Formula	Space group	System	Functional	Result	experimental value
ordered In0.25Sc0.5Al0.25N	P2/m, monoclinic	-	PBE	calculated density 5.332 g cm⁻³; mean NN distance 2.196 Å; lattice constant a 5.405 Å; unit-cell edge length b 3.188 Å; unit-cell edge length c 5.519 Å; angle between the a and c axes of the conventional cell 109.5 degrees	-
InYAl2N4	P3m1	-	PBE	calculated density 4.710 g cm⁻³; mean NN distance 1.981 Å; lattice constant a 3.395 Å; unit-cell edge length c 11.08 Å; avg. NN distance at the Y site (4 neighbors) 2.198 Å	-
Pt3N	P6_322, hexagonal	-	PBEsol	calculated density 18.51 g cm⁻³; mean NN distance 2.114 Å; lattice constant a 5.182 Å; unit-cell edge length c 4.622 Å; avg. NN distance at the Pt site (2 neighbors) 2.114 Å	-
AlGaNAs	P3m1, trigonal	-	PBEsol	calculated density 4.674 g cm⁻³; mean NN distance 2.060 Å; lattice constant a 3.565 Å; unit-cell edge length c 5.990 Å; avg. NN distance at the As site (4 neighbors) 2.375 Å	-
Na2ClF	P4/mmm, tetragonal	-	PBE	calculated density 2.226 g cm⁻³; mean NN distance 2.642 Å; lattice constant a 3.765 Å; unit-cell edge length c 5.284 Å; avg. NN distance at the Na site (6 neighbors) 2.656 Å	-
ordered In0.75Ga0.25H3	R-3m, rhombohedral	-	r2SCAN	calculated density 2.839 g cm⁻³; mean NN distance 1.839 Å; lattice constant a 7.191 Å; unit-cell edge length c 16.70 Å; avg. NN distance at the In site (6 neighbors) 1.921 Å	-
Heusler MgNi2In	Fm-3m	+1.5% biaxial strain in the (001) plane	PBE	calculated density 7.144 g cm⁻³; mean NN distance 2.686 Å; min. In–1NN distance 2.686 Å; longest center-to-vertex distance in the In coordination polyhedron 2.686 Å; lattice strain perpendicular to the (001) planes -2.306 %	-
rock-salt AgI	-	-	PBE	calculated density 6.684 g cm⁻³; mean NN distance 3.078 Å; lattice constant a 6.156 Å; avg. NN distance at the I site (6 neighbors) 3.078 Å	AgI (cubic): density 5.67 g/cm³
Al2YN3	Cm, monoclinic	-	PBE	calculated density 3.937 g cm⁻³; mean NN distance 1.956 Å; lattice constant a 12.10 Å; unit-cell edge length b 3.352 Å; unit-cell edge length c 7.951 Å; angle between the a and c axes of the conventional cell 104.7 degrees	-
NaZnSb	P4/nmm	-	PBEsol	calculated density 4.880 g cm⁻³; mean NN distance 2.903 Å; lattice constant a 4.396 Å; unit-cell edge length c 7.399 Å; avg. NN distance at the Zn site (4 neighbors) 2.748 Å	a = 4.42, c = 7.478 Å (tetragonal PbClF (Cu2Sb) type, single crystal, 173 K, single-crystal X-ray diffraction)
ordered NaMg0.5Hg0.5	P6_3/mmc, hexagonal	-	LDA	calculated density 4.563 g cm⁻³; mean NN distance 2.963 Å; lattice constant a 4.922 Å; unit-cell edge length c 9.398 Å; avg. NN distance at the Hg site (11 neighbors) 3.119 Å	-
rock-salt ScSb	Fm-3m, cubic	-	PBE	calculated density 5.417 g cm⁻³; mean NN distance 2.945 Å; lattice constant a 5.891 Å; avg. NN distance at the Sb site (6 neighbors) 2.945 Å	a = 5.859 Å (NaCl type)
ordered Mg0.5Cd0.5GeO2	P4mm, tetragonal	-	r2SCAN+rVV10	calculated density 5.437 g cm⁻³; mean NN distance 2.052 Å; lattice constant a 3.835 Å; unit-cell edge length c 7.182 Å; avg. NN distance at the Ge site (4 neighbors) 2.134 Å	-
SrZrPd2Bi2	R3m	-	PBEsol	calculated density 9.018 g cm⁻³; mean NN distance 2.761 Å; lattice constant a 4.647 Å; unit-cell edge length c 23.91 Å; mean first-shell distance ⟨R⟩ for the Bi site 2.813 Å	-
Pd4S5F3	Imm2, orthorhombic	at 9 GPa	PBE	calculated density 5.674 g cm⁻³; mean NN distance 2.187 Å; min. S–1NN distance 2.250 Å; longest center-to-vertex distance in the S coordination polyhedron 2.904 Å; volume strain εV -21.56 %	-
TaYBa2F12	C222, orthorhombic	-	PBEsol	calculated density 5.230 g cm⁻³; mean NN distance 2.135 Å; lattice constant a 7.715 Å; unit-cell edge length b 11.37 Å; unit-cell edge length c 5.591 Å; avg. NN distance at the Ba site (10 neighbors) 2.774 Å	-
Mo3ZrN4	P-3m1, trigonal	-	PBEsol	calculated density 8.802 g cm⁻³; mean NN distance 2.168 Å; lattice constant a 2.877 Å; unit-cell edge length c 11.46 Å; avg. NN distance at the Zr site (6 neighbors) 2.287 Å	-
C15 Mo2Zr	Fd-3m, cubic	under biaxial strain of +1.6% in the (001) plane	r2SCAN	calculated density 8.483 g cm⁻³; mean NN distance 2.824 Å; min. Mo–1NN distance 2.681 Å; longest center-to-vertex distance in the Mo coordination polyhedron 2.727 Å; lattice strain perpendicular to the (001) planes -1.845 %	unstrained Mo2Zr (C15 Laves, Fd-3m): density 8605 kg/m³ (polycrystal, X-ray density)
SnZnN2	Pm, monoclinic	-	r2SCAN	calculated density 6.481 g cm⁻³; mean NN distance 2.039 Å; lattice constant a 5.482 Å; unit-cell edge length b 6.764 Å; unit-cell edge length c 5.862 Å; angle between the a and c axes of the conventional cell 90.10 degrees	-
cubic SnCsBr3	Pm-3m, cubic	-	r2SCAN	calculated density 4.140 g cm⁻³; mean NN distance 3.151 Å; lattice constant a 5.819 Å; avg. NN distance at the Sn site (6 neighbors) 2.910 Å	a = 5.803 Å (cubic perovskite, 300 K, powder XRD)
GaN	R-3m, rhombohedral	-	PBEsol	calculated density 5.839 g cm⁻³; mean NN distance 1.746 Å; lattice constant a 3.151 Å; unit-cell edge length c 16.62 Å; avg. NN distance at the N site (4 neighbors) 1.866 Å	GaN (wurtzite, P63mc): density 6.15 g/cm³ (300 K)
InPO3	R3m, rhombohedral	-	rev-vdW-DF2	calculated density 5.398 g cm⁻³; mean NN distance 1.685 Å; lattice constant a 5.511 Å; unit-cell edge length c 6.799 Å	-
ordered Cd0.5Hg0.5S	P3m1, trigonal	-	PBEsol	calculated density 6.235 g cm⁻³; mean NN distance 2.530 Å; lattice constant a 4.146 Å; unit-cell edge length c 6.746 Å; avg. NN distance at the S site (4 neighbors) 2.536 Å	-
ordered Al0.75Ga0.25Sb	P-43m, cubic	under biaxial strain of -1% in the (001) plane	PBEsol	calculated density 4.603 g cm⁻³; mean NN distance 2.650 Å; min. Ga–1NN distance 2.646 Å; longest center-to-vertex distance in the Ga coordination polyhedron 2.646 Å; lattice strain perpendicular to the (001) planes 0.963 %	-